Simulation summary

r2SCAN meta-GGA gives Fe₂BaAs₂ (I4/mmm, tetragonal) a magnetic moment of 0.00 μB per atom.
r2SCAN meta-GGA gives ZnNiMn (I4mm, tetragonal) an average volume per atom of 12.7 A^3/atom.
r2SCAN meta-GGA gives SnGaNiMn₆ (P3m1, trigonal) a ρ of 7.23 g/cm3, an E_coh of 3.47 eV atom⁻¹ and a Fermi-level density of states of 0.735 per eV per atom.
r2SCAN meta-GGA gives FeMn₃Sr₂As₄ (Cm, monoclinic) an average volume per atom of 22.7 A^3/atom.
r2SCAN meta-GGA gives Co₁₅Ac₂Br₂ (P-3, trigonal) (remark: the magnetic order is undecided) a largest atom-resolved magnetic moment of 2.00 μ_B, a saturation magnetic polarisation Js of 0.96 T, an abs(P(EF)) of 34 % and an energy change from FM to the most stable non-FM ordering of 0.0 meV per magnetic atom.
r2SCAN meta-GGA predicts that SrZnC₂O₆ (P-4n2, tetragonal) has a decomposition energy ΔEd (compound minus competing phases) of 49 meV per atom.
r2SCAN+U gives RbFe2F7 (I4/mmm) an enthalpy of formation of -2.64 eV atom⁻¹.
r2SCAN meta-GGA gives Fe₂RaAs₂ (I4/mmm, tetragonal) an enthalpy of formation of -0.62 eV atom⁻¹.
r2SCAN+U predicts that FeCsF₄ (P4/mmm, tetragonal) has a largest atom-resolved magnetic moment of 4.03 μ_B, a saturation magnetic polarisation Js of 0.00 T and an energy change from FM to the most stable non-FM ordering of -107 meV per magnetic atom.
r2SCAN meta-GGA predicts that AlMnPt₂ (I4/mmm, tetragonal) has a largest atom-resolved magnetic moment of 3.97 μ_B, a saturation magnetic polarisation Js of 0.88 T, an abs(P(EF)) of 15 % and an energy change from FM to the most stable non-FM ordering of 53 meV per magnetic atom.
r2SCAN meta-GGA predicts that ZnNdPO (R-3m, rhombohedral) (remark: 4f moments left out) has a magnetic moment of 0.00 μB per atom. As measured, it has a saturation moment per atom of 0.42 μB (trigonal rhombohedral bilayer triangular lattice, single crystal, in a saturating field, magnetization).
r2SCAN meta-GGA gives HfSrO₃ (Pnma, orthorhombic) an average volume per atom of 13.7 A^3/atom.
r2SCAN meta-GGA predicts that Cr₂O (C222, orthorhombic) has a magnetic moment of 0.00 μB per atom.
r2SCAN meta-GGA predicts that Ti3V2Fe4Sn3 (P-3m1) has an average volume per atom of 15.4 A^3/atom.
r2SCAN meta-GGA predicts that Co₅Fe₄Mn (P4/mmm, tetragonal) has an average volume per atom of 11.5 A^3/atom.
DFT (PBE) predicts that Heusler MnNi₂Sb has an average volume per atom of 13.9 A^3/atom. Experimentally, MnNi2Sb (Fm-3m) has a volume of 13.50 Å³/atom (diffraction).
r2SCAN+U predicts that NaLiFe2O4 (I-4) has a largest atom-resolved magnetic moment of 3.70 μ_B, a saturation magnetic polarisation Js of 0.00 T and an energy change from FM to the most stable non-FM ordering of -277 meV per magnetic atom.
r2SCAN meta-GGA gives wurtzite LiBr a magnetic moment of 0.00 μB per atom.
r2SCAN meta-GGA gives α-MnAs a magnetic moment of 1.83 μB per atom. When it is measured, the saturation moment per atom is 1.7 μB (NiAs type).
r2SCAN+U predicts that FeCoO₃ (R3c, rhombohedral) has a misfit strain for the best symmetry-preserving match to Co(0001) of 0.0 %.
r2SCAN meta-GGA predicts that Ni₅Ta₃Si (P6₃/mcm, hexagonal) has an enthalpy of formation of -0.41 eV atom⁻¹.
r2SCAN meta-GGA gives B2 NiAl (Pm-3m) a ρ of 6.06 g/cm3, a decomposition energy ΔEd (compound minus competing phases) of -57 meV per atom, an E_coh of 4.80 eV atom⁻¹ and a Fermi-level density of states of 0.39 per eV per atom. In the lab, it shows a density of 5.9 g/cm³ (B2, approximate).
r2SCAN+U predicts that MnO (Pm-3n, cubic) has a ρ of 3.61 g/cm3 and a decomposition energy ΔEd (compound minus competing phases) of 101 meV per atom. When MnO (manganosite, Fm-3m) is measured, the density is 5.365 g/cm³ (from cell volume).
r2SCAN meta-GGA predicts that Zn₃FeSr₂As₄ (P3m1, trigonal) has an average volume per atom of 22.1 A^3/atom.
PBE+U gives CuNi3O4 (P4/nmm) a largest atom-resolved magnetic moment of 1.68 μ_B, a saturation magnetic polarisation Js of 0.00 T, an abs(P(EF)) of 0.0 % and an energy change from FM to the most stable non-FM ordering of -52 meV per magnetic atom.
r2SCAN meta-GGA gives zabuyelite (Li₂CO₃) (C2/c, monoclinic) a ρ of 2.12 g/cm3, a decomposition energy ΔEd (compound minus competing phases) of -230 meV per atom and an E_coh of 5.24 eV atom⁻¹. As measured, Li2CO3 (C2/c) has a density of 2.11 g/cm³ (monoclinic, 298 K).
PBE+U predicts that CuCrO2 (R-3m) has an enthalpy of formation of -1.74 eV atom⁻¹. In experiments on CuCrO2 (R-3m), the formation enthalpy is -670.8 kJ/mol (delafossite 3R, powder, 298 K, third-law analysis of literature emf data with measured heat capacity).
r2SCAN meta-GGA gives Heusler Pd2MnAl (Fm-3m) (remark: the magnetic order is undecided) a largest atom-resolved magnetic moment of 4.07 μ_B, a saturation magnetic polarisation Js of 0.88 T, an abs(P(EF)) of 19 % and an energy change from FM to the most stable non-FM ordering of 1 meV per magnetic atom. Experimentally, Pd2MnAl (cubic, Pm-3m) has an ordered moment of 4.4 μB (for Mn, 4.2 K).
HSE06 hybrid DFT predicts that cubic LaAlO3 (Pm-3m) has a computed Eg of 4.86 eV. In the lab, LaAlO3 (R-3c) shows a band gap of 5.6 eV (single crystal, optical measurement).
r2SCAN meta-GGA predicts that K6BeMoO4F6 (R3m) has an average volume per atom of 17.1 A^3/atom.
HSE06 hybrid DFT predicts that LiCl (F-43m) has a computed smallest direct gap of 7.38 eV. In the lab, LiCl (Fm-3m) shows a band gap of 9.4 eV.
r2SCAN meta-GGA predicts that Co9S8 (Fm-3m) has an enthalpy of formation of -0.43 eV atom⁻¹. Experiment gives it a formation enthalpy of -197 kcal/mol (298 K).